Simulation summary

At the GGA-PBEsol level, the (1 0 1) face of TiZn₃Zr₂ [P4/mmm] (12.2 Å thick) shows a work function of 4.00 eV. According to r²SCAN, the (112̄0) face of Al₃CuPd₂ [P3̄m1] (6.4 Å thick) has a work function of 4.86 eV. At the HSE level, the (1 0 0) face of AuCuGe₂Sr [I4̄m2] (10.9 Å thick) shows a work function of 3.95 eV. At the LDA level, the (1 1 0) face of Ni₂VZn [P4/mmm] (9.0 Å thick) shows a work function of 4.81 eV. According to HSE, the (1 0 0) face of SrZn₃ [C2/m] (10.6 Å thick) has a work function of 2.84 eV. At the HSE12s level, the (1 0 0) face of Ag₃Cu₄ [I4/mmm] (5.7 Å thick) (remark: doubtful: the cells may differ in a second way, such as a distortion that only some of them made, so their differences needn't come from the stated change) shows a work function of 4.16 eV. According to LDA, a (0001) film of Ti2W3 (about 9 Å thick ({111} on the underlying cubic axes), with Ta for the outermost Ti) has a work function of 3.93 eV. According to LDA, the (0 0 1) face of AsMgPd₂ [Cmcm] (14.4 Å thick) has a work function of 4.17 eV. At the HSE level, the (0 1 0) face of CuLa₂Mg₄Pt [Amm2] (4.3 Å thick) shows a work function of 2.76 eV. According to GGA-PBEsol, a (101̄0) thin film of CoCuRu (thickness ~9 Å, Pt replacing the outermost Cu atoms) has a work function of 5.00 eV. According to r²SCAN+rVV10, the (1 1 0) face of FeMn₂Sn [F4̄3m] (8.4 Å thick) has a work function of 4.46 eV. According to HSE, the (1 0 1) face of GaRuSr [P4/nmm] (3.8 Å thick) has a work function of 2.92 eV. At the r²SCAN level, the (1 1 0) face of fcc Ru (16.0 Å thick) shows a work function of 4.36 eV. As measured, Ru (hcp, P63/mmc) has a work function of 4.52 eV (photoelectric). According to HISS, the (0001) face of Pd₂Sn₃ [P6₃/mmc] (13.0 Å thick) has a work function of 4.03 eV. At the r²SCAN level, the (101̄1) face of Eu [P6₃/mmc] (11.6 Å thick) shows a work function of 3.00 eV. In experiments on Eu (bcc, Im-3m), the work function is 2.5 eV (photoemission). According to GGA-PBEsol, the (1 0 1) face of AlPd₂ [I4/mmm] (14.1 Å thick) has a work function of 4.52 eV. At the HSE level, the (0 0 1) face of MoV₆W₅ [Immm] (19.3 Å thick) shows a work function of 4.98 eV. At the LDA+SOC level, the (0 1 0) face of B₄RuU [Cmmm] (14.0 Å thick) shows a work function of 3.52 eV. According to HSEsol, a sheet of TiMoReS6 [Cm] (1 layer) has a work function of 5.64 eV. At the HSE12s level, a (0001) thin film of Ag₂Pt₃ (thickness ~12 Å, Ni replacing the outermost Pt atoms) (remark: doubtful: the run may have ended in a false, metastable or unconverged electronic or spin state) shows a work function of 4.05 eV. At the GGA-PBEsol level, the (112̄0) face of La₂P₂PtRh [P6̄m2] (8.3 Å thick) shows a work function of 3.74 eV. At the HSE level, a (110) thin film of AlCo₂Ga (thickness ~8 Å, In replacing the outermost Al atoms) shows a work function of 4.60 eV. According to AM05, a (001) thin film of NbNi₂ (thickness ≈ 11 Å, indices referred to the ordered cell, W substituted for the outermost Nb) has a work function of 4.77 eV. According to LDA, the (1 1 0) face of In₂ZnZr₃ [P4/mmm] (6.5 Å thick) has a work function of 4.06 eV.